First-principles data

Task: estimate the PBE result for a 2D form of 2H-WSSe (3 monolayers) (remark: doubtful).
Answer: ionization potential 5.5 eV

Task: estimate the PBEsol result for the (10-10) surface of wurtzite AlN (P63mc) (8.1 Å film).
Answer: ionization potential 5.8 eV
As measured, AlN (P63mc) has an ionisation energy of 9.5 eV (air-exposed epitaxial film, unchanged after sputter and anneal, synchrotron ARUPS).

Task: estimate the revPBE result for the (010) facet of ordered Sc0.5Al0.5N (C2/m, no. 12) (7.6 Å thick).
Answer: ionization potential 3.4 eV

Q: What does HSE06 give for a neutral S vacancy (site 1 of 3) in a sheet of Hf2S3Se (36-atom cell) (remark: doubtful)?
A: The ionization potential is 4.8 eV.

Task: estimate the PBE result for the (10-10) facet of 4H-silicon carbide (hydrogen-terminated film, 10.7 Å thick).
Answer: ionization potential 5.0 eV

Task: estimate the LDA result for the (11-20) facet of Sn4GeSeTe4 (R3m, no. 160) (8.8 Å thick).
Answer: ionization potential 4.9 eV

Task: estimate the r²SCAN result for the (11-20) facet of wurtzite aluminum antimonide (P6_3mc, no. 186) (6.5 Å thick).
Answer: ionization potential 5.2 eV
In the lab, AlSb (phase not stated) shows an ionisation energy of 5.22 eV (photothreshold).

Q: What does r²SCAN+rVV10 give for the (100) facet of ordered Si0.5Sn0.5 (Ama2, no. 40) (hydrogen-terminated film, 8.4 Å thick)?
A: The ionization potential is 4.8 eV.

Task: estimate the PBEsol result for the (110) surface of HfSiO4 (I41/amd) (4.6 Å film).
Answer: ionization potential 7.7 eV

Task: estimate the PBEsol result for the (010) facet of Ga2AlAs2Sb (Imm2, no. 44) (8.3 Å thick).
Answer: ionization potential 4.8 eV

Q: What does HSE06@PBE give for the (001) facet of ordered Ge0.5Si0.5O2 (P2_1/c, no. 14) (7.0 Å thick)?
A: The ionization potential is 8.5 eV.

Q: What does TPSS give for the (11-20) facet of GaAlO3 (R3m, no. 160) (6.2 Å thick)?
A: The ionization potential is 6.8 eV.

Q: What does r²SCAN+D3(BJ) give for a sheet of 1T-HfSe2 (P-3m1) (2 layers)?
A: The ionization potential is 5.9 eV.

Q: What does PBE+D3(BJ) give for a 2D form of 3R-tungsten disulfide (1L)?
A: The ionization potential is 5.7 eV.
When WS2 (R3m) is measured, the ionisation energy is 5.74 eV (film, 1 layer).

Task: estimate the LDA result for the (11-20) facet of ordered Mg0.5Zn0.5O (P3m1, no. 156) (4.9 Å thick).
Answer: ionization potential 6.0 eV

Task: estimate the LDA result for the (100) facet of InAl2P3 (Imm2, no. 44) (4.0 Å thick).
Answer: ionization potential 6.1 eV

Task: estimate the LDA result for a 2D form of orthorhombic germanium selenide (3 monolayers).
Answer: ionization potential 4.7 eV
When GeSe (orthorhombic (GeS-type, Pnma)) is measured, the ionisation energy is 5.47 eV (photoemission).

Task: estimate the PBE0@PBE result for the (010) facet of ordered Hf0.5Zr0.5O2 (P2_1/m, no. 11) (7.2 Å thick).
Answer: ionization potential 7.4 eV

Q: What does r²SCAN give for the (110) surface of zinc-blende SnC (F-43m) (9.0 Å film, hydrogen-capped)?
A: The ionization potential is 4.7 eV.

Q: What does PBE+D3(BJ) give for a 2D form of ordered Sb2Se1.5Te1.5 (Pmn2_1, no. 31) (1L)?
A: The ionization potential is 4.5 eV.

Task: estimate the PBEsol result for the (100) facet of In3PAsSb (Imm2, no. 44) (10.9 Å thick).
Answer: ionization potential 4.7 eV

Q: What does PBE give for a sheet of Al2TeSe (remark: doubtful)?
A: The ionization potential is 5.2 eV.

Q: What does PBE give for the (10-10) surface of PbCdSSe (P63mc) (7.1 Å film)?
A: The ionization potential is 5.3 eV.

Q: What does PBEsol give for the (11-20) facet of Tl2VCS (P-6m2, no. 187) (3.5 Å thick)?
A: The ionization potential is 3.6 eV.